First-principles data

compound & symmetry & case & lab value & functional & volume per atom [A^3/atom] \\
\hline
HfSiC$_2$ & #156 & - & - & PET-OMat-S+D3(BJ) (machine-learned potential) & 13.0 \\
Al$_2$Ga$_2$La$_3$Cl & #8 & [010] axis strained uniaxially by +0.8% & - & MACE-MPA-0 (machine-learned potential) & 24.9 \\
Mo$_2$W$_3$Si$_{10}$ & #12 & [001] axis strained uniaxially by +1% & - & PET-OMAD-S (machine-learned potential) & 13.4 \\
AlInN$_2$ & #156 & [0001] axis strained uniaxially by -3% & - & PET-OMat-S (machine-learned potential) & 13.0 \\
NaGe$_3$P$_3$ & #26 & (001) in-plane biaxial strain of -2% & unstrained NaGe3P3 (Pmc21): volume = 22.51 Å³/atom (93 K, diffraction) & GGA-PBE & 22.9 \\
PtIr$_3$Cu$_6$ & #187 & (0001) in-plane biaxial strain of -2.4% & - & PET-OMAD-S (machine-learned potential) & 12.5 \\
alpha-quartz SiO$_2$ & - & (0001) in-plane biaxial strain of -1.2% & unstrained SiO2 (P3221): volume = 12.56 Å³/atom (298 K, diffraction) & PET-MAD-S 1.6 (machine-learned potential) & 12.4 \\
hawleyite (CdS) & - & [001] axis strained uniaxially by +1.5% & unstrained CdS (F-43m): volume = 24.81 Å³/atom (diffraction) & Stillinger-Weber (force field) & 25.0 \\
ScBiN$_2$ & #12 & - & - & GGA-PBE & 14.6 \\
cubic KCdF3 & Pm-3m & - & KCdF3 (Pnma): volume = 16.13 Å³/atom (diffraction) & PET-OMat-S (machine-learned potential) & 17.8 \\
MoTiN & #74 & [010] axis strained uniaxially by +0.5% & - & GGA-PBEsol & 11.8 \\
hexagonal GaTe & P63/mmc & - & GaTe (C2/m): volume = 29.94 Å³/atom (diffraction) & DFT-LDA & 28.7 \\